[PBE+rVV10L] Sn2CO6 (space group C2) (remark: doubtful: it relaxed to a cell whose proportions differ from the given one's by over 8%): calculated band gap = 1.4 eV
[HSE06@PBE] ordered Hf0.75Zr0.25O2 (space group P4/mmm): calculated band gap = 5.4 eV
[DFT-HSE06] SrFeCO2 (space group P4/mmm), spins alternating (001) planes: calculated band gap = 0.0 eV
[DFT-HSE06] ordered Si0.5Ge0.5 (space group Cm), +1% biaxial strain in the (001) plane: calculated band gap = 1.0 eV [expt.: Si0.5Ge0.5 (alloy, amorphous): optical gap = 1.45 eV (film, hydrogenated a-Si,Ge:H, about 50 at.% Ge, glow discharge, Tauc plot)]
[PBE0@PBE] ordered Cd0.5Zn0.5Se (space group P-4m2): calculated band gap = 2.4 eV [expt.: Cd0.5Zn0.5Se (alloy, F-43m): band gap = 2.1 eV (experimental value quoted from Adachi's 2009 compilation)]
[HSE06@PBE] ordered Cd0.5Zn0.5PtF6 (space group P-1), -4.5% biaxial strain in the (001) plane: calculated band gap = 4.1 eV
[PW91] W2Co2CS (space group Pmn2_1), +3% uniaxial strain along [010]: calculated band gap = 0.0 eV
[HSE06@PBE] Ag2GaAlO4 (space group C2/m): calculated band gap = 1.6 eV
[GW (G₀W₀@PBEsol)] rhombohedral BaTiO3 (space group R3m), -1.5% uniaxial strain along [0001]: calculated band gap = 3.8 eV [expt.: unstrained BaTiO3 (tetragonal, P4mm): band gap = 3.2 eV]
[GW (G₀W₀@PBEsol)] B4 MgSe: calculated band gap = 4.1 eV [expt.: MgSe (zincblende, F-43m): band gap = 4.0 eV]
[DFT (LDA)] GeC (space group P-6m2): calculated band gap = 1.3 eV
[DFT-HSE06] SrPbTi2O6 (space group I4mm): calculated band gap = 3.3 eV [expt.: Pb0.5Sr0.5TiO3 (alloy): optical gap = 3.55 eV (film)]
[HSE06@PBE] YTlBr4 (space group Cmmm): calculated band gap = 3.9 eV
[HSE06@PBE] ordered Ga0.5Al0.5As0.5P0.5 (space group Cm), +3% uniaxial strain along [100], other dimensions held: calculated band gap = 2.1 eV
[r2SCAN+rVV10] RbCuMnN2 (space group P-4m2): calculated band gap = 0.0 eV
[DFT-r2SCAN] La2MgIn9 (space group P-3m1), +3% biaxial strain in the (0001) plane, other dimensions held: calculated band gap = 0.0 eV
[WC] HfTa3Si4 (space group Pmm2): calculated band gap = 0.0 eV
[DFT-HSE06] Sn2OF5 (space group C2/m): calculated band gap = 3.0 eV
[MS2] WMo (space group R-3m): calculated band gap = 0.0 eV
[DFT (LDA)] AlWN2 (space group P-3m1): calculated band gap = 0.0 eV
[DFT-PBE] Ru3Ni (space group Pmmm), -1% biaxial strain in the (001) plane: calculated band gap = 0.0 eV
[WC] Sc5AlN6 (space group P-6m2): calculated band gap = 0.7 eV
[HSE06@PBE] InGa5N6 (space group R3), +0.8% biaxial strain in the (11-20) plane: calculated band gap = 2.2 eV
[PBE0@PBE] GaAl2PAs2 (space group I-4m2), +3% biaxial strain in the (001) plane: calculated band gap = 2.2 eV